First-principles data

Compound & Symmetry & System & Functional & Remark & Result & observed \\
\hline
MnPt3Ni12 & P4/mmm & - & BEEF-vdW & - & density of states within about 0.4 eV of the Fermi energy 1.347 states/eV per atom; spin polarization near E$_{F}$ -43.50 %; largest local magnetic moment (spin contribution) 3.309 μ_B & - \\
CsRb$_{2}$MnO$_{4}$ & I$\bar{4}$2m & - & DFT-LDA & doubtful: it includes the strain energy of another functional's geometry & heat of formation -1.87 eV/atom & - \\
C$_{2}$H$_{3}$AuClN & P2$_{1}$/m & under 1 GPa pressure & r2SCAN+D3(BJ) & - & distance from chlorine to the furthest atom in its first coordination sphere 2.282 Å; volume strain ε$_{V}$ -6.574 % & - \\
Fe7InAl4 & P-3m1 & - & DFT (r2SCAN) & - & ρ 6.425 g/cm^3; average distance from each atom to its closest neighbor 2.469 Å; lattice parameter along the a axis 4.208 Å; unit cell dimension c 10.34 Å; average of the 14 shortest interatomic distances from the In site 2.796 Å & - \\
Ni$_{4}$Co$_{2}$AuIn$_{3}$ & Pm & (001) plane strained biaxially by +1.5%, remaining dimensions unchanged & hybrid DFT (HSE06) & - & calculated band-gap energy 0.00 eV & - \\
Li$_{2}$SnI$_{4}$ & P$\bar{1}$ & ordered P$\bar{1}$ structure & DFT (PBEsol) & - & ρ 4.713 g/cm^3; average distance from each atom to its closest neighbor 2.962 Å; lattice parameter along the a axis 8.151 Å; unit-cell parameter b 8.242 Å; unit cell dimension c 8.617 Å & - \\
ordered ZrS$_{0.2}$Se$_{1.8}$ & P3m1 & under 4.5 GPa pressure & PET-OMAD-S+D3(BJ) (machine-learned potential) & - & average volume per atom 20.7 Å3/atom & - \\
Hf5TaNbC3 & P3m1 & - & MACE-MPA-0 (machine-learned potential) & - & average volume per atom 16.5 Å3/atom & - \\
ordered Cs$_{0.5}$Rb$_{1.5}$PdH$_{4}$ & P$\bar{4}$ & under 2 GPa pressure & HLE17 & - & electron effective mass m* 1.18 m_e & - \\
Zr$_{4}$Ta$_{2}$SiC$_{4}$ & C2/m & under 2 GPa pressure & HSE03+SOC & - & calculated band-gap energy 0.00 eV & - \\
CaIr$_{2}$In$_{2}$ & I4/mmm & - & DFT (r2SCAN) & - & lattice parameter along the a axis 4.419 Å; unit cell dimension c 11.13 Å; ρ 9.995 g/cm^3; average distance from each atom to its closest neighbor 2.721 Å; minimum first-shell distance around Ir 2.412 Å; distance from iridium to the furthest atom in its first coordination sphere 2.714 Å & - \\
SrAg$_{2}$Si$_{2}$ & I4/mmm & - & DFT (r2SCAN) & - & average volume per atom 20.2 Å3/atom & volume 20.11 Å³/atom (diffraction) \\